| Crystal | Symmetry | Functional | net magnetic moment μ [μB per atom] | measured |
|---|---|---|---|---|
| AlRh$_{3}$V$_{4}$O$_{16}$ (aluminum rhodium vanadium oxide) | C2/m | r2SCAN | 0.00 | - |
| Cu-Zn compound CuZn$_{4}$ | P3m1 | r2SCAN | 0.00 | - |
| Nb-Rh compound NbRh | P4/mmm | r2SCAN | 0.00 | - |
| ScNbSb (scandium niobium antimonide) | Cmcm | r2SCAN+rVV10 | 0.00 | - |
| La-Mg-Ni-Au compound La$_{3}$Mg$_{3}$Ni$_{2}$Au | Pnma | r2SCAN | 0.00 | - |
| HfNBr (hafnium nitride bromide) | Pmmn | r2SCAN+rVV10 | 0.00 | - |
| Cs$_{3}$HF$_{2}$ | I4/mmm | r2SCAN+rVV10 | 0.00 | - |
| CsKMg(CO$_{3}$)$_{2}$ | R-3m | HSE06+D3 | 0.00 | - |
| NiThTe (nickel thorium telluride) | P-3m1 | r2SCAN+rVV10 | 0.00 | - |
| Rb$_{3}$PS$_{4}$ (rubidium tetrathiophosphate) | Pnma | r2SCAN+rVV10 | 0.00 | - |
| Cs-Pd-Pb compound CsPd$_{3}$Pb$_{2}$ | P-3m1 | r2SCAN+rVV10 | 0.00 | - |
| MnPtGe (manganese platinum germanide) | Pnma | r2SCAN | 0.00 | MnPtGe (P-62c): saturation moment per atom = 1.1 μB (powder, 1.8 K, SQUID magnetometry) |
| YPd2Si | Pnma | r2SCAN | 0.00 | - |
| Bi$_{2}$ScO$_{4}$Br | P4/mmm | r2SCAN | 0.00 | - |
| orthorhombic tungsten ditelluride | - | r2SCAN+rVV10 | 0.00 | - |
| PbZnF$_{6}$ (lead zinc fluoride) | R-3 | r2SCAN+rVV10 | 0.00 | - |